When HP-(VO)₂P₂O₇ is calculated with r2SCAN+U, the bulk elastic modulus is 73 GPa.

In experiments on Fe3Ge (Pm-3m), the ordered moment is 2.2 μB (for Fe, by magnetisation measurements) and the net moment is 1.65 μB/atom (by magnetisation measurements). When Fe3Ge (space group Pm-3m) is calculated with revTPSS, the maximum local moment m_max is 2.20 μ_B, the magnetisation μ_0M is 1.62 T, the Fermi-level spin polarization magnitude is 50 % and the energy gain of the FM state over the most stable alternative spin configuration is 121 meV per magnetic atom.